DFT results

Formula; Symmetry; System; experiment; Functional; Average volume per atom [Å^3/atom]
triclinic AuBr3 (gold bromide); P-1; external pressure of 3 GPa; AuBr3 (P21/c) at ambient pressure: volume 30.66 Å³/atom (diffraction); DFT-LDA; 24.3
orthorhombic SnS2 (tin sulfide); Pbca; -; -; r2SCAN meta-GGA; 21.9
rhombohedral Li4SrSb2 (lithium strontium antimonide); R-3m; -; -; rev-vdW-DF2; 23.4
monoclinic Mg3S2Se; Cc; -; -; HSE06 hybrid DFT; 23.9
In5NP2As2; R3m; at 4 GPa; -; r2SCAN meta-GGA; 23.4
tetragonal Ti2PtIrCu2Al2; P-4m2; -; -; GGA-PBEsol; 13.9
Mg4NiZn3; P4/mmm; -; -; r2SCAN meta-GGA; 16.4
monoclinic intermetallic Ta5Co; P2/m; -; -; MACE-MPA-0 (machine-learned potential); 16.9
tetragonal intermetallic PdAuSn; I4mm; -; -; OFR2; 17.9
W4S5Se3; P3m1; -; -; HSE06+D3(BJ); 17.5
Cs2K2Cd4AsP3; Cm; -; -; PET-MAD-S 1.6 (machine-learned potential); 30.7
HgTl2PbBr4; C2/m; -1.5% biaxial strain in the (010) plane; -; GGA-PBEsol; 32.0